Calculations on As1 Ga1 In2 Sb2 (Pm, #6) with PET-MAD-S 1.6 (machine-learned potential) yield a bulk elastic modulus of 48 GPa.

Calculations on vanadium nitride (Fm-3m, #225) with r²SCAN yield a bulk elastic modulus of 338 GPa. As measured, VN (Fm-3m) has a bulk modulus of 268 GPa (single crystal, film, Voigt-Reuss-Hill average of measured single-crystal elastic constants).

With SevenNet-l3i5 (machine-learned potential), we obtain for NaEuZn2 (P4/mmm) (remark: not the ground state) a bulk elastic modulus of 20 GPa.

With GGA-PBE, we obtain for Ge3 N8 Sn3 (P-6, #174) a bulk elastic modulus of 101 GPa.

With GGA-PBEsol, we obtain for B2 NiAl (Pm-3m) a bulk elastic modulus of 174 GPa. When NiAl (Pm-3m) is measured, the bulk modulus is 158 GPa.

With rigid-ion Morse (force field), we obtain for Mg4 O7 Zn3 (Imm2, #44) a bulk elastic modulus of 177 GPa.

Calculations on Cd2 Hg1 S3 (P3m1, #156) with r²SCAN yield a bulk elastic modulus of 60 GPa.

Calculations on P4 Tl1 Y3 Zn1 (P-43m, #215) with r²SCAN yield a bulk elastic modulus of 42 GPa.

With MACE-MPA-0 (machine-learned potential), we obtain for Ba1 O2 S1 Ti1 (P4/mmm, #123) a bulk elastic modulus of 112 GPa.

Calculations on Pb3 S1 Sn3 Te5 (Pmmm, #47) with GGA-PBE yield a bulk elastic modulus of 41 GPa.

Calculations on NbMo (Cmmm) with GGA-PBE yield a bulk elastic modulus of 215 GPa.

Calculations on Al1 Ga1 Hf2 (Cmmm, #65) with PET-OMAD-S (machine-learned potential) yield a bulk elastic modulus of 119 GPa.